Fe₂Au₃Ni₃ (#115)
functional: DFT (PBEsol)
average DOS within approximately ±0.2 eV of the Fermi level: 1.119 states/eV per atom
spin polarization near the Fermi level: -76.79 %
maximum local spin moment: 3.169 μ_B

HfPt₂SSe₅, atomically thin sheet, +2% uniaxial strain along the shortest lattice vector
functional: PW91
remark: doubtful
conduction band minimum below the vacuum level: 4.8 eV

HfZrGe₂O₈ (#82)
functional: DFT (PBE)
remark: doubtful
orientationally averaged effective hole mass (harmonic average): 1.465 m₀

ZnInGaTe₄ (#5), -3% equibiaxial strain in (001)
functional: DFT (PBEsol)
average volume per atom: 30 Å³/atom

VCrSi₂ (#4)
functional: RPBE
average DOS within approximately ±0.2 eV of the Fermi level: 0.794 states/eV per atom

FeNi3Si8 (Cmmm)
functional: rev-vdW-DF2
average DOS within approximately ±0.4 eV of the Fermi level: 0.225 states/eV per atom

La₂S₂Te (#139), at p = 6 GPa
functional: DFT (PBE)
calculated minimum direct band gap: 0.856 eV

C54 titanium disilicide (#70), -1% equibiaxial strain in (001)
functional: DFT (PBE)
average volume per atom: 14 Å³/atom
measured: unstrained TiSi2 (Fddd): volume = 14.14 Å³/atom (diffraction)

ScTiCu₂ (#123), -3.6% equibiaxial strain in (001)
functional: DFT (PBEsol)
(001) out-of-plane strain: 4.688 %

ordered Si₁.₅Sn₀.₅C (#156), +1.2% equibiaxial strain in (0001)
functional: DFT (PBE)
average volume per atom: 16 Å³/atom

LiPtF₆ (#148), +1.5% equibiaxial strain in (0001)
functional: rSCAN
average volume per atom: 12 Å³/atom

RuCoNiGe₆ (#156)
functional: MACE-MPA-0 (machine-learned potential)
K0: 121 GPa

GeC (P3m1), -4.5% biaxial strain in the (0001) plane, other dimensions held
functional: DFT (PBEsol)
orientationally averaged effective hole mass (harmonic average): 0.491 m₀
strain energy Es: 84.51 meV/atom
average in-plane normal stress (+ tensile, − compressive): -27.98 GPa

Ba2ZrTiO6 (Fm-3m), +4.5% biaxial strain in the (001) plane
functional: SCAN
calculated minimum direct band gap: 2.386 eV

silver tetrachloroaluminate (#112)
functional: PET-OMat-S (machine-learned potential)
average volume per atom: 32 Å³/atom

CdIn₂SiO₆ (#123)
functional: DFT (PBE)
lattice constant c: 7.873 Å
mass density: 6.319 g/cm^3
average nearest-neighbor distance ⟨dNN⟩: 2.028 Å